DFT results

ordered PdNiGe0.5Si1.5 (Pm), +3% biaxial strain in the (001) plane
functional: AM05
density of states within about 0.2 eV of the Fermi level: 0.276 states/eV per atom
energy relative to the unstrained cell: 15.12 meV/atom
mean in-plane stress, positive in tension: 5.958 GPa

RuPt (P-6m2), -3% biaxial strain in the (11-20) plane
functional: optB88-vdW
volume: 14.6 Å³ per atom

ilmenite-type MnSnO3 (R-3), +3% biaxial strain in the (0001) plane
functional: LDA+U
net magnetic moment: 0.00 μB per atom

PtNi3SiGe3 (Pm), on the lattice of CoNi3SiGe3
functional: r2SCAN
mean distance to the nearest neighbour: 2.314 Å
mean distance from the Pt site to its 10 nearest neighbours: 2.571 Å

elpasolite Cs2LiYCl6 (Fm-3m), at 6 GPa
functional: PBE
calculated band gap: 4.83 eV
lab value: Cs2LiYCl6 (Fm-3m) at ambient pressure: band gap = 7.5 eV (estimate from optical spectroscopy)

Mg2Cd2ZnHgTe6 (C2), +1% biaxial strain in the (100) plane, other dimensions held
functional: r2SCAN
mean electron effective mass: 0.12 electron masses

rock-salt MgS (Fm-3m), -1% biaxial strain in the (001) plane
functional: PBEsol
lowest optical phonon at the zone centre (negative if imaginary): 227.4 cm⁻¹
mean electronic relative permittivity: 5.538
long-wavelength refractive index (mean over directions): 2.353
birefringence (extraordinary less ordinary index): 0.009
lab value: unstrained MgS (B1, Fm-3m): refractive index = 2.271 (at 589 nm); unstrained MgS (rock-salt, Fm-3m): electronic permittivity = 5.11

PbO, atomically thin sheet
functional: PBE
remark: without LO-TO splitting
highest zone-center phonon frequency: 461 cm⁻¹